With DFT-PBE, we obtain for GaAl2N2As in Imm2 a volume of 14.1 Å³ per atom.
Calculations on AlPO4 in I-4 with DFT-PBE yield an energy relative to the P3121 structure of -8.90 meV/atom.
Calculations on ZrN in F-43m with DFT (LDA) yield a volume of 14.7 Å³ per atom. Experiment gives ZrN (Fm-3m) a volume of 11.99 Å³/atom (diffraction).
Calculations on Sn2Al2MnRe in P-4m2 with DFT-PBEsol yield a formation energy of -0.03 eV per atom.
Calculations on VCoSr2O6 in P4/mmm (at 16 GPa) with DFT-PBEsol yield a volume of 10.1 Å³ per atom.
Calculations on Cu2LaSi2 in I4/mmm (+4.5% strain along the [110] axis, no transverse cell relaxation) with DFT-PBE yield a calculated band gap of 0.00 eV. In the lab, unstrained Cu2LaSi2 (ThCr2Si2 type, I4/mmm) shows a band gap of 0 eV (a metal, no gap).
With DFT-r2SCAN, we obtain for SnTe in Cmcm (remark: doubtful: the gap is so narrow that the bands may be crossed or inverted) a calculated smallest direct gap of 0.722 eV. In the lab, SnTe (rock salt, Fm-3m) shows a band gap of 0.18 eV.
Calculations on SnZrSr2O6 in P4/mmm with DFT-PBE yield a formation energy of -2.79 eV per atom.
With SCAN, we obtain for TiN in P63/mmc (on the lattice of MoN) a density of states within about 0.2 eV of the Fermi level of 0.543 states/eV per atom.
Calculations on MnFe5Se6 in P-3m1 (-1.2% biaxial strain in the (0001) plane) with DFT (LDA) yield a strain normal to the (0001) plane of 1.074 %.
With DFT-PBEsol, we obtain for MoLaNaO5 in P4/nmm a volume of 15.7 Å³ per atom.
With rev-vdW-DF2, we obtain for Te in C2/m (remark: doubtful: it relaxed to a cell whose proportions differ from the given one's by over 8%) a volume of 33.5 Å³ per atom. Experimentally, Te (P3121) has a volume of 34.00 Å³/atom (diffraction).
Calculations on 1T-PtTe2 with DFT (LDA) yield a density of states within about 0.2 eV of the Fermi level of 0.438 states/eV per atom.
With DFT (LDA), we obtain for ZrCo2Si2 in I4/mmm (+3% biaxial strain parallel to (001)) (remark: doubtful: it includes the strain energy of another functional's geometry) an energy relative to the unstrained cell of 32.03 meV/atom.
With DFT-r2SCAN, we obtain for InCs2SbBr6 in Fm-3m (-2% biaxial strain parallel to (111)) a volume of 39.2 Å³ per atom.
With rev-vdW-DF2, we obtain for Zr2TiSe6 in R-3 a formation energy of -1.28 eV per atom.
Calculations on willemite-II Si3N4 (-4.5% biaxial strain parallel to (110)) with GFN1-xTB (tight binding) (remark: doubtful) yield a hole mass (harmonic mean over directions) of 2.167 m_e.
With DFT-PBE, we obtain for GaLaSrO4 in I4mm (-1% biaxial strain parallel to (100)) a volume of 13.6 Å³ per atom.
With DFT-PBEsol, we obtain for Mo2Zr2C3Si in P63mc (under uniaxial strain of +0.75% in the [1-100] direction) a volume of 12.6 Å³ per atom.
Calculations on Fe4Co3Ni in Pmm2 (+2% biaxial strain in the (010) plane) with WC yield a density of states within about 0.2 eV of the Fermi level of 1.112 states/eV per atom, a spin polarisation near the Fermi level of -53.41 % and a largest spin moment on one atom of 2.560 μB.
With DFT-PBE, we obtain for Zr3ScSi4 in Imm2 (+3% biaxial strain parallel to (001)) a volume of 18.6 Å³ per atom.
Calculations on Al2Fe2As2O9 in Pbam with PBE+U yield a magnetic moment of 0.00 μB per atom.
With DFT-PBE, we obtain for Sr2SbCl in P3m1 (on the lattice of Ca2SbCl) a lowest optical phonon at the zone centre (negative if imaginary) of 87.83 cm⁻¹.
With vdW-DF-C09, we obtain for Mg2GeO2Se2 in Cm (under uniaxial strain of -4.5% in the [010] direction) (remark: doubtful) a hole mass (harmonic mean over directions) of 1.321 m_e.